monoclinic W₃Nb₂ in No. 12 was studied in PET-MAD-S 1.6 (machine-learned potential), where its volume equals 16.7 Å³ per atom.

Within DFT (PBEsol), monoclinic Li₂HfO₃ in No. 12 (+1% biaxial strain in the (001) plane) is found to have a volume of 10.7 Å³ per atom.

Mg3Al2N4 in C2/c was studied in r2SCAN meta-GGA, where its volume equals 10.8 Å³ per atom.

Within DFT (PBE), tetragonal PbCdH₄ in No. 123 (at 4 GPa) is found to have a volume of 11.9 Å³ per atom.

Within PET-OMat-S (machine-learned potential), TiO₂(B) is found to have a volume of 12.2 Å³ per atom. As measured, TiO2 (P42/mnm) has a volume of 10.39 Å³/atom (300 K, diffraction).

Within PET-OMAD-S (machine-learned potential), tetragonal KHF₂ in No. 140 is found to have a volume of 13.4 Å³ per atom. Experiment gives KHF2 (I4/mcm) a volume of 13.68 Å³/atom (diffraction).

tetragonal Y₄Co₃Ga₁₆ in No. 123 was studied in DFT (PBE), where its volume equals 17.6 Å³ per atom.

hexagonal TaMo₂C₃ in No. 187 was studied in SevenNet-l3i5 (machine-learned potential), where its volume equals 10.8 Å³ per atom.

Within MACE-MPA-0 (machine-learned potential), trigonal AlSbO₄ in No. 152 is found to have a volume of 15.7 Å³ per atom.

Within DFT-LDA, 1T-NiTe₂ (-2% biaxial strain in the (0001) plane) is found to have a volume of 21.5 Å³ per atom. In the lab, unstrained NiTe2 (P-3m1) shows a volume of 22.94 Å³/atom (diffraction).

Within rev-vdW-DF2, monoclinic ordered MoS₀.₂₅Se₀.₇₅Te in No. 6 (-1.6% uniaxial strain along [010]) is found to have a volume of 22.5 Å³ per atom.

Within PBE+D3(BJ), Sb2S2Te in I4/mmm (at 6 GPa) is found to have a volume of 22.6 Å³ per atom.

orthorhombic Pd₃NiSi₈ in No. 65 was studied in PW91, where its volume equals 16.0 Å³ per atom.

orthorhombic ordered W₀.₅Mo₀.₅Ge₀.₅Si₁.₅ in No. 38 (+2% uniaxial strain along [100]) was studied in MACE-MPA-0 (machine-learned potential), where its volume equals 14.1 Å³ per atom.

rhombohedral NaGdNi₆O₈ in No. 146 was studied in PBE+U, where its volume equals 11.4 Å³ per atom.

monoclinic ZrVSe₂Te₂ in No. 6 was studied in PBE+D3(BJ), where its volume equals 23.8 Å³ per atom.